When a 2D sheet of Ag₂I₆Te (P-31m, No. 162) (layer count 1) is calculated with PBEsol+D3, the calculated Eg^dir is 1.346 eV.
We ran rev-vdW-DF2 on C₂SeSnV₄ (P-6m2, No. 187) (remark: doubtful: it includes the strain energy of another functional's geometry) and found that its formation energy from the elements is -0.48 eV atom⁻¹.
We ran DD-RSH-CAM on a gold-on-germanium substitution in germanium disulfide (GeS₂) (P4₂/nmc, No. 137) (1 out of 8) (remark: doubtful: the moment doesn't fit the electron count, so bands are partly filled on this k-mesh) and found that its calculated largest eigenvalue gap in the neighborhood of the Fermi level is 0.477 eV, its calculated gap between the highest occupied and lowest unoccupied levels is 0.000 eV, its total spin magnetic moment of the cell is 1.5 Bohr magnetons and its largest atomic spin magnetic moment is 0.166 Bohr magnetons. In experiments on undoped GeS2 (amorphous, glass), the optical gap is 3.2 eV (approximate).
When Se substituting for S (site 3 of 8) in NbWS4 (R3m) (1 in 24) is calculated with r²SCAN+D3(BJ), the lattice constant a is 3.252 Å, the unit cell dimension c is 73.23 Å, the ⟨d⟩ from the doped site to its 3 NNs is 2.580 Å and the change in average atomic volume is 0.649 %.
We ran DFT-r2SCAN on iridium on a lattice site in hcp iron (P6₃/mmc, No. 194) (1 out of 36) (remark: doubtful: it includes the strain energy of another functional's geometry) and found that its energy of substitution is -4.55 eV.
We ran DFT-PBEsol on Ge₄Ni (P4/nbm, No. 125) and found that its calculated band-gap energy is 0.00 eV.
When the neutral iridium vacancy in Fe₆GaIr (R-3m, No. 166) (32-atom supercell, elemental reference states) is calculated with DFT-r2SCAN, the formation energy is 2.55 eV.
We ran HISS on a pyrite-type iron ditelluride(0 0 1) slab (Pa-3, No. 205) (15.4 Å thick film) and found that its calculated band-gap energy is 1.54 eV. Experimentally, bulk FeTe2 (Pnnm) has a band gap of 0.35 eV (electrical transport).
When a neutral antimony antisite on the palladium site (5-fold site) in CaPd₃Sb₄Sr₂ (P-4m2, No. 115) (30-atom supercell, elemental reference states) is calculated with SOGGA11 (remark: doubtful: it includes the strain energy of another functional's geometry), the formation energy is 2.54 eV.
When PrTlTe2 (R-3m) is calculated with DFT-HSE06, the density of states within about 0.2 eV of the Fermi energy is 0.794 states/eV per atom, the spin polarization ratio near the Fermi energy is 92.45 % and the largest atomic spin magnetic moment is 2.192 Bohr magnetons.
When a rhenium-on-tantalum substitution in rhombohedral double perovskite Ba₂BiO₆Ta (1 out of 4) is calculated with DFT-PBEsol, the energy of substitution is 5.60 eV.
When a RhTa₂Zr₂(1 1 0) slab (I4/mmm, No. 139) (7.0 Å thick film) is calculated with r²SCAN+D3(BJ)+SOC, the WF is 4.20 eV.
We ran SevenNet-l3i5 (machine-learned potential) on a bismuth-on-selenium substitution (next to 1 Sn and 2 Ta) in Se₈Sn₂TaV (P2/m, No. 10) (1 out of 16) (remark: doubtful: it includes the strain energy of another functional's geometry) and found that its energy of substitution is 1.44 eV.
When Fe6Pd8CoNi (Cmmm) is calculated with DFT-HSE06 (remark: doubtful: it includes the strain energy of another functional's geometry), the mixing energy relative to Fe₃Pd₄Ni and Fe₃Pd₄Co in the I4/mmm structure is -3.328 meV per atom.
We ran DFT-PBEsol on NpFe4Al8 (I4/mmm) (remark: doubtful) and found that its density of states within about 0.4 eV of the Fermi energy is 1.020 states/eV per atom and its spin polarization ratio near the Fermi energy is 28.81 %.
We ran EAM (force field) on Co₂CuNi (R3m, No. 160) and found that its C44 is 57.74 GPa, its Hill-averaged Poisson ratio is 0.314, its aggregate compressional wave velocity VP is 5.302 km/s, its transverse sound velocity vt of the polycrystalline aggregate is 2.763 km/s and its Debye temperature ΘD from the average sound velocity is 411.0 K.
We ran PBEsol+DMFT on a RhV(1 0 1) slab (P4/mmm, No. 123) (4.3 Å thick film) and found that its maximum PM-phase persistent d-shell moment is 0.770 Bohr magnetons, its instantaneous d-shell moment (maximum over sites) is 2.062 Bohr magnetons and its ratio of the quasiparticle effective mass to the band mass is 1.572.
We ran DFT (LDA) on the (110) surface of YScRhPt (P4mm) (4.7 Å film) and found that its WF is 3.65 eV.
We ran DFT-r2SCAN on an Ag₄AuPd(1 0 0) slab (C2/m, No. 12) (4.3 Å thick film) and found that its average nearest-neighbor distance ⟨dNN⟩ is 2.783 Å, its film thickness measured between the outermost atomic centers is 2.749 Å and its shortest interatomic distance d_min is 2.749 Å.
When the neutral phosphorus vacancy (site 2 of 6) in AlGaIn₄P₆ (P3m1, No. 156) (48 atoms per supercell) is calculated with MS-B86bl (remark: doubtful: the moment doesn't fit the electron count, so bands are partly filled on this k-mesh), the total spin magnetic moment of the cell is 0.551 Bohr magnetons and the largest atomic spin magnetic moment is 0.049 Bohr magnetons.
When the neutral yttrium vacancy in Ga₃Ge₂Y₃Zn (P31m, No. 157) (27-atom supercell, elemental reference states) is calculated with DFT-HSE06 (remark: doubtful: it includes the strain energy of another functional's geometry), the formation energy is 2.50 eV.
We ran SCAN+rVV10 on SSc₂Se (P6₃/mmc, No. 194) and found that its calculated band-gap energy is 0.00 eV.
We ran DFT-HSE06 on CoAlCl6 (C2) and found that its calculated Eg^dir is 3.543 eV and its hole conductivity effective mass (directional harmonic mean) is 1.947 m0.
When a CsF₇HI(1 0 0) slab (P-1, No. 2) (10.2 Å thick film) is calculated with HSEsol+SOC, the calculated Eg^dir is 5.810 eV.